First-principles data

- trigonal HfSeTe in P3m1, #156, ultrathin sheet, 4-layer-thick film: vdW-DF-C09 calculated E<sub>g</sub> 0.00 eV
- BeNi<sub>3</sub>Al<sub>2</sub>, (010)-oriented slab, roughly 12 Å in thickness, corresponding to a {110} face of the cubic parent: PBEsol electronic DOS in a window of about ±0.2 eV centered on the Fermi energy 0.497 states/eV per atom
- monoclinic ordered GeS<sub>0.5</sub>Te<sub>0.5</sub> (010) surface in Cm, #8, 9.9 Å thin film: LDA (remark: doubtful: it includes the strain energy of another functional's geometry) specific surface energy 0.45 J/m2
- trigonal ordered TaTeSe<sub>0.5</sub>S<sub>0.5</sub> in P3m1, #156: LDA (remark: doubtful: it includes the strain energy of another functional's geometry) E<sub>f</sub> -0.63 eV/atom
- trigonal ordered WS<sub>1.75</sub>Te<sub>0.25</sub> in P3m1, #156, Bi<sub>W</sub> (site 2 of 4), 8.33% Bi doping: PBE+D3(BJ) a-axis length 3.261 angstrom, length of lattice vector c 24.45 angstrom, average distance from the dopant site to its 6 nearest neighbors 2.691 angstrom, volumetric strain based on volume per atom 3.543 %
- trigonal MnCo<sub>2</sub> (0001) surface in P-3m1, #164, 17.9 Å thin film: PBEsol (remark: doubtful) calculated E<sub>g</sub> 0.00 eV
- cubic ordered GaAs<sub>0.75</sub>P<sub>0.25</sub> in P-43m, #215, neutral As<sub>P</sub>, pure-element reservoirs, 32-atom supercell: PBEsol E<sub>f</sub> 0.13 eV
- monoclinic zinc metaphosphate (001) surface in C2/c, #15, 7.1 Å thin film: PBE calculated E<sub>g</sub> 1.90 eV
- W2HfMoSe8 in P1, #1: vdW-DF2 E<sub>f</sub> -0.61 eV/atom
- orthorhombic LiFeF<sub>4</sub> in Cmmm, #65: PBEsol (remark: not the ground state) net magnetic moment μ 0.83 μB per atom
- C14 Laves phase KAu<sub>2</sub>: PBE a-axis length 5.786 angstrom, length of lattice vector c 9.860 angstrom, density ρ 10.06 g/cm3, average nearest-neighbor distance 3.068 angstrom, separation of the closest pair of atoms 2.878 angstrom [lab value: a = 5.623, c = 9.791 Å (diffraction)]
- MgHgSeTe in R3m: LDA (remark: doubtful: it includes the strain energy of another functional's geometry) E<sub>f</sub> -0.62 eV/atom
- gallium(II) selenide, As<sub>Se</sub> in a sheet, 1 out of 18: r²SCAN net spin magnetization integrated over the cell 1 μB, maximum spin magnetic moment on a single atom 0.243 μB
- Sc2YAlSi4O14 in C2: MS2 (remark: doubtful: the cell and its end members may not have kept one structure) ΔH<sub>mix</sub> relative to ScYSi<sub>2</sub>O<sub>7</sub> (C2) and ScAlSi<sub>2</sub>O<sub>7</sub> (C2) 27.52 meV atom⁻¹
- In2GaAl2As5 in R3m: PBE average volume per atom 25.9 A^3/atom
- monoclinic RuCoSi<sub>2</sub> (001) surface in P2<sub>1</sub>, #4, 4.6 Å thin film: PBEsol specific surface energy 2.19 J/m2
- monoclinic ordered AlP<sub>0.75</sub>As<sub>0.25</sub> in Cm, #8, neutral V<sub>Al</sub> (site 2 of 4), supercell size: 32 atoms: HSE06 calculated largest gap near E<sub>F</sub> 1.291 eV, calculated HOMO-LUMO energy gap ΔE<sub>HL</sub> 0.439 eV, net spin magnetization integrated over the cell 3 μB, maximum spin magnetic moment on a single atom 0.268 μB
- BiSb3SeTe5 in Cm, sheet, 1 layer: LDA (remark: doubtful: it includes the strain energy of another functional's geometry) E<sub>f</sub> -0.09 eV/atom
- hexagonal ordered Ta<sub>0.5</sub>Nb<sub>1.5</sub>VN<sub>3</sub> in P-62m, #189: PBE electronic DOS in a window of about ±0.4 eV centered on the Fermi energy 0.151 states/eV per atom
- cubic Lu<sub>3</sub>ScS<sub>4</sub> in Pm-3m, #221, neutral V<sub>Sc</sub>, pure-element reservoirs, 32-atom supercell: SevenNet-0 (machine-learned potential) E<sub>f</sub> 0.63 eV
- zirconium mononitride, (10-10)-oriented slab, thickness ≈ 8 Å, Ta substituted for the outermost Zr: vdW-DF-C09 calculated E<sub>g</sub> 0.00 eV
- tetragonal PbSi<sub>2</sub>N<sub>4</sub> in I-42d, #122, Sb<sub>Pb</sub>, 1 out of 4: LAK (remark: doubtful) net spin magnetization integrated over the cell 0.001 μB, maximum spin magnetic moment on a single atom 0.000 μB
- B20 PtAl in P213, (110) surface, 10.3 Å film: r²SCAN electronic DOS in a window of about ±0.2 eV centered on the Fermi energy 0.335 states/eV per atom
- orthorhombic TaAl (010) surface in Cmmm, #65, 6.3 Å thin film: PBEsol (remark: doubtful: it includes the strain energy of another functional's geometry) specific surface energy 2.24 J/m2